Comparing methods with experiment: volume

C8H14CoO12 (P-1): expt.: 9.14 Å³/atom (298 K, diffraction) | calculated: r2SCAN+U+rVV10 8.52 Å³/atom
Co21B6Sb2 (Fm-3m): expt.: 10.25 Å³/atom (diffraction) | calculated: r²SCAN 9.98 Å³/atom; GGA-PBE 10.11 Å³/atom
orthorhombic Sr2Si (Pnma): expt.: 33.35 Å³/atom (diffraction) | calculated: GGA-PBEsol 32.1 Å³/atom; GGA-PBE 33.53 Å³/atom; r²SCAN 33.37 Å³/atom
Ti7O13 (P-1): expt.: 10.52 Å³/atom (diffraction); 10.52 Å³/atom (diffraction) | calculated: r2SCAN+U 10.65 Å³/atom; r²SCAN 10.52 Å³/atom